Computed values

When hexagonal K3Sb (#194) (under biaxial strain of -1% in the (0001) plane) is calculated with HSE06@PBE, the computed band gap Eg is 1.01 eV. In the lab, unstrained K3Sb (α, P63/mmc) shows a band gap of 1.1 eV.
When famatinite (Cu3SbS4) (under biaxial strain of +2% in the (001) plane) is calculated with DFT-r2SCAN, the computed band gap Eg is 0.00 eV. When unstrained Cu3SbS4 (famatinite, I-42m) is measured, the band gap is 0.74 eV (298 K).
When pyrochlore La2Sn2O7 (under biaxial strain of -4.5% in the (001) plane) is calculated with PBE0@PBE, the computed band gap Eg is 5.33 eV. In experiments on unstrained La2Sn2O7 (pyrochlore, Fd-3m), the band gap is 4.5 eV.
When Mo2S2SeTe (P3m1) is calculated with PBE0, the computed band gap Eg is 1.48 eV.
We ran GW (G₀W₀@PBE) on tetragonal Sc2InAlN4 (#123) (in the unit cell of Sc2GaAlN4) and found that its computed band gap Eg is 1.72 eV.
When monoclinic HfTi2NbN4 (#10) is calculated with DFT-r2SCAN, the computed band gap Eg is 0.00 eV.
We ran DFT-r2SCAN on willemite-II Si3N4 (#220) and found that its computed band gap Eg is 4.75 eV. Measurements on Si3N4 (amorphous) find a band gap of 5.0 eV (298 K).
When cubic ZnCuRh4O8 (#216) (under biaxial strain of -3.6% in the (111) plane) is calculated with MS2, the computed band gap Eg is 0.00 eV.
We ran DFT-r2SCAN on trigonal Hg2Cd4Se5Te (#156) (in the unit cell of Hg2Zn4Se5Te) and found that its computed band gap Eg is 0.00 eV.
We ran DFT (LDA) on tetragonal BaAl2ZrO6 (#121) and found that its computed band gap Eg is 3.00 eV.
When tetragonal rutile SnO2 is calculated with DFT-PBE, the computed band gap Eg is 0.98 eV. When it is measured, the band gap is 3.5 eV (n-type electrode).
We ran PBE+D3(BJ) on trigonal SnReS3Se (#156) (under biaxial strain of -0.75% in the (0001) plane) and found that its computed band gap Eg is 0.00 eV.
When Ti2Pt3Se10 (P-3m1) (+2.4% biaxial strain in the (0001) plane) is calculated with GFN1-xTB (tight binding), the computed band gap Eg is 0.00 eV.
We ran HSE03 on tetragonal Li2CrTe2 (#115) and found that its computed band gap Eg is 0.00 eV.
We ran HSEsol on BaTaNO2 (P4/mmm) and found that its computed band gap Eg is 1.41 eV. Experiment gives BaTaNO2 (cubic perovskite, Pm-3m) a band gap of 1.8 eV (powder, diffuse reflectance).
When TiO2 (anatase) (under uniaxial strain of -2.25% in the [001] direction, other dimensions fixed) is calculated with GW (G₀W₀@PBEsol), the computed band gap Eg is 3.57 eV. Measurements on unstrained TiO2 (anatase, I41/amd) find a band gap of 3.3 eV (298 K, stated as direct).
When Mg2SSe (P-4m2) (+3.6% biaxial strain in the (001) plane) is calculated with DFT (LDA), the computed band gap Eg is 2.61 eV.
When rhombohedral ordered Zr0.5Ti0.5S2 (#166) is calculated with DFT-PBE, the computed band gap Eg is 0.00 eV.
When TaWN2 (Imm2) is calculated with PW91, the computed band gap Eg is 0.00 eV.
When tetragonal TiNbN2 (#123) (-0.8% [001] uniaxial strain) is calculated with AM05, the computed band gap Eg is 0.00 eV.
We ran DFT-PBEsol on tetragonal ordered Hf0.5Zr0.5C (#123) (under uniaxial strain of -4.5% in the [100] direction, other dimensions fixed) and found that its computed band gap Eg is 0.00 eV.
We ran DFT-r2SCAN on monoclinic LaTaO4 (#15) and found that its computed band gap Eg is 4.64 eV.
When hexagonal WMoS2Se2 (#187) (under biaxial strain of +1.5% in the (0001) plane) is calculated with GFN1-xTB (tight binding) (remark: doubtful: it relaxed to a cell whose proportions differ from the given one's by over 8%), the computed band gap Eg is 0.33 eV. Measurements on WMoS2Se2 (alloy, P63/mmc) find an optical gap of 1.74 eV (nanostructure, UV-Vis absorbance).
We ran rSCAN on cubic NiCu (#221) and found that its computed band gap Eg is 0.00 eV.